DFT results

compound; space group; system; method; remark; result; experiment
InGaTe2; R-3m; -; PET-OMat-S (machine-learned potential); -; formation energy per atom -0.25 eV per atom; -
CsAg3O2; P-3m1; -; HSE06@PBE; -; calculated energy band gap 2.55 eV; -
half-Heusler MnPtSb; -; -; vdW-DF-cx; -; volume 19.8 Å3/atom; volume = 19.81 Å³/atom (diffraction)
trigonal ordered In0.5Ga0.5P0.75Sb0.25; P3m1; -; DFT (PBE); doubtful; mean density of states in a window of roughly ±0.2 eV centred on E_F 0.098 states/eV per atom; -
tetragonal LaYAl2O6; P4/mmm; -; DFT (PBE); -; formation energy per atom -3.26 eV per atom; -
monoclinic InB2N2P; Cm; -; DFT (LDA); -; softest optical mode frequency at q = 0 (negative if unstable) -73.42 cm^-1; -
monoclinic ordered Ge0.4Si0.6; Cm; -; DFT (PBEsol); -; directionally averaged hole effective mass (harmonic mean) 0.163 m0; -
trigonal ordered Mo0.5W0.5Se2; P-3m1; uniaxially strained by +2.4% along [11-20]; MACE-MPA-0+D3(BJ) (machine-learned potential); -; volume 20.8 Å3/atom; -
monoclinic ordered MoS0.25Se1.75; Cm; at 3 GPa; PBE+D3(BJ); -; volume 18.5 Å3/atom; -
orthorhombic ordered Si0.5Ge0.5; Pmma; biaxially strained by +2% in the (010) plane; DFT (PBEsol); -; volume 22.1 Å3/atom; -
tetragonal BaFI; P4/nmm; cell parameters taken from BaFBr; PW91; -; directionally averaged hole effective mass (harmonic mean) 0.801 m0; -
Mo; -; biaxially strained by +2.4% in the (001) plane, cell otherwise fixed; DFT (PBE); -; "mean density of states in a window of roughly ±0.2 eV centred on E_F 0.648 states/eV per atom; average electron speed at the Fermi level 7.453 10⁵ m/s; ΔE vs. the undeformed cell 32.71 meV atom⁻¹; direction-averaged in-plane stress σ_ip (positive for tension) 13.28 GPa"; -
tetragonal TaAl; P4/mmm; -; PET-MAD-S 1.6 (machine-learned potential); -; "elastic constant C11 266.5 GPa; elastic constant C12 47.32 GPa; elastic constant C13 119.7 GPa; elastic constant C33 179.3 GPa; elastic constant C44 93.68 GPa"; -
Nd2ZnVO6; P4/mmm; -; HSEsol; -; highest spin magnetic moment among all atomic sites 2.851 μB; -
orthorhombic RhCo2Ni; Pmm2; uniaxially strained by +1.2% along [010]; DFT (PBE); -; "mean density of states in a window of roughly ±0.2 eV centred on E_F 1.040 states/eV per atom; electron spin polarization in an energy window around E_F -44.73 %; highest spin magnetic moment among all atomic sites 1.849 μB; ΔE vs. the undeformed cell 1.577 meV atom⁻¹; tension-positive uniaxial stress 3.729 GPa"; -
orthorhombic KBiTi2O6; Amm2; cell parameters taken from KBiHf2O6; DFT (PBEsol); -; calculated energy band gap 2.36 eV; unstrained K0.5Bi0.5TiO3 (alloy, P4mm): optical gap = 3.01 eV (ceramic, direct, UV-visible)
HfZrSe4; I-4m2; -; DFT (PBEsol); -; volume 25.3 Å3/atom; -
monoclinic AlBNSb; Cm; uniaxially strained by -2.25% along [010]; DFT (PBEsol); -; volume 15.5 Å3/atom; -
β-Ge3N4; P63/m; -; hybrid DFT (HSE06); -; calculated energy band gap 3.51 eV; -
rhombohedral LaYSc2O6; R32; -; DFT (PBE); -; "mass per unit volume 5.218 g/cm³; average nearest-neighbor distance 2.136 angstrom; a 5.733 angstrom; cell length c 13.88 angstrom; average distance from the Sc site to its 6 nearest neighbors 2.106 angstrom"; -
Cu2ZnSiS4; Pmn21; -2.4% biaxial strain in the (001) plane; DFT (PBEsol); -; "distance from S to its farthest first-shell neighbor 2.318 angstrom; lattice strain perpendicular to the (001) planes 1.618 %"; -
orthorhombic Co2PtRh; Cmmm; -; PET-OMat-S (machine-learned potential); without LO-TO splitting; ω_max(Γ) 244 cm^-1; -
cubic CoTiF6; Fm-3m; biaxially strained by -3% in the (001) plane; DFT (r2SCAN); "not the ground state; doubtful: the cells may be in different spin or electronic states, so their differences needn't come from the stated change"; lattice strain perpendicular to the (001) planes 1.967 %; -
hexagonal MoRu; P-6m2; -; DFT (PBE); -; volume 14.9 Å3/atom; -